Computed values

We ran LDA on C2 Mo1 V1 in P3m1, no. 156 (m/n superlattice, m = 4, n = 4) (remark: doubtful) and found that its total magnetic moment per atom is 0.00 μB/atom.
When A15 V3Sn is calculated with r²SCAN, the atomic volume is 15.0 Å^3/atom. As measured, V3Sn (Pm-3n) has a volume of 14.99 Å³/atom (diffraction).
We ran PET-OMat-S (machine-learned potential) on Al4 Co3 Mn1 in P4/mmm, no. 123 and found that its bulk modulus B is 162 GPa.
We ran rev-vdW-DF2 on Br1 Hf1 I5 Ti1 in Cm, no. 8 (m/n superlattice, m = 1, n = 1) and found that its crystallographic density D_x is 5.549 g/cm3, its mean nearest-neighbour distance is 2.751 Å, its a-axis length is 7.063 Å, its lattice parameter b is 12.48 Å, its unit-cell edge length c is 6.388 Å and its conventional unit cell angle β is 90.46 °.
We ran optB86b-vdW on Fe1 Mn1 P2 Ta8 in P422, no. 89 (m/n superlattice, m = 1, n = 1) and found that its density of states within about 0.4 eV of the Fermi energy is 0.893 states/eV per atom, its electron spin polarization in an energy window around E_F is -4.46 % and its max. atomic spin moment m_s is 0.600 μB.
We ran rVV10 on Hf1 Nb1 S1 Se1 Te2 in P3m1, no. 156 (m/n superlattice, m = 2, n = 2) and found that its density of states within about 0.4 eV of the Fermi energy is 0.500 states/eV per atom, its Hill shear modulus is 21.82 GPa, its E_Hill is 54.16 GPa, its elastic stiffness constant C11 is 95.42 GPa, its elastic stiffness constant C12 is 21.26 GPa and its elastic stiffness constant C13 is 13.70 GPa.
We ran PBEsol+SOC on A15 trimolybdenum silicide and found that its density of states within about 0.4 eV of the Fermi energy is 0.496 states/eV per atom.
When Cr4 Hf1 Nb1 in F-43m, no. 216 is calculated with PBEsol, the heat of formation is -0.09 eV per atom.
When Fe1 Ga1 Mn1 Ni4 Si1 in P4/mmm, no. 123 (m/n superlattice, m = 1, n = 1) is calculated with HSEsol, the total magnetic moment per atom is 1.21 μB/atom.
When Bi1 Ge1 Hg1 Sb1 in P-4, no. 81 (m/n superlattice, m = 2, n = 2) is calculated with TPSS (remark: doubtful: it includes the strain energy of another functional's geometry), the heat of formation is 0.17 eV per atom.
When BeHgSiGeAs4 in P2 (2 + 2 superlattice) is calculated with EV93, the effective mass of electrons is 0.25 m₀.
We ran PBEsol on Cu1 Li1 Ru2 Sc4 in P4/nmm, no. 129 (m/n superlattice, m = 2, n = 2) and found that its heat of formation is -0.38 eV per atom.
When As2 Hg1 P2 Zn1 in C2, no. 5 (m/n superlattice, m = 1, n = 1) is calculated with r²SCAN, the crystallographic density D_x is 5.999 g/cm3, the mean nearest-neighbour distance is 2.388 Å, the a-axis length is 10.59 Å, the lattice parameter b is 4.463 Å, the unit-cell edge length c is 7.417 Å and the conventional unit cell angle β is 131.0 °.
When a two-dimensional (2D) nanosheet of H1 Nb1 S2 is calculated with LDA (remark: doubtful: it includes the strain energy of another functional's geometry), the heat of formation is -1.05 eV per atom.
We ran optPBE-vdW on L12 Ni3Mn in Pm-3m, no. 221 and found that its density of states within about 0.4 eV of the Fermi energy is 1.117 states/eV per atom, its electron spin polarization in an energy window around E_F is 18.48 % and its max. atomic spin moment m_s is 3.070 μB. When Ni3Mn (Pm-3m) is measured, the ordered moment is 3.15 μB (for Mn, atomically ordered alloy, approximate value).
We ran HSE06 on Ga4 La1 Mg1 in F-43m, no. 216 and found that its computed bandgap energy is 0.00 eV.
When Hf2 In3 Os1 in P63/mmc, no. 194 is calculated with LDA (remark: doubtful: it includes the strain energy of another functional's geometry), the heat of formation is 0.03 eV per atom.
We ran PET-OMAD-S (machine-learned potential) on AlB2-type TaB2 in P6/mmm and found that its bulk modulus B is 268 GPa. In the lab, it shows a bulk modulus of 336.3 GPa (AlB2-type hexagonal, powder, equation of state from high-pressure X-ray diffraction).
When La1 Os4 Y1 in Pmma, no. 51 (m/n superlattice, m = 2, n = 2) is calculated with PBEsol, the heat of formation is -0.10 eV per atom.
We ran PET-OMat-S (machine-learned potential) on Mo4Co2CuNi in Pmm2 (2 + 2 superlattice) and found that its atomic volume is 13.2 Å^3/atom.
When C3 N6 Sc2 in C2/m, no. 12 is calculated with r²SCAN, the crystallographic density D_x is 2.885 g/cm3, the mean nearest-neighbour distance is 1.398 Å, the a-axis length is 13.64 Å, the lattice parameter b is 3.512 Å, the unit-cell edge length c is 5.072 Å and the conventional unit cell angle β is 95.80 °.
When Ba1 Ge1 Si1 in P2/m, no. 10 (m/n superlattice, m = 1, n = 1) is calculated with MS-B86bl (remark: doubtful: it includes the strain energy of another functional's geometry), the heat of formation is -0.42 eV per atom.
When Cl2 I1 La1 in P21/m, no. 11 is calculated with PBEsol (remark: doubtful), the hole eff. mass (directional harmonic avg.) is 1.272 m₀.
When Au1 Ca1 Cu1 Sn2 in P2/c, no. 13 (m/n superlattice, m = 2, n = 2) is calculated with PBEsol, the density of states within about 0.4 eV of the Fermi energy is 0.383 states/eV per atom.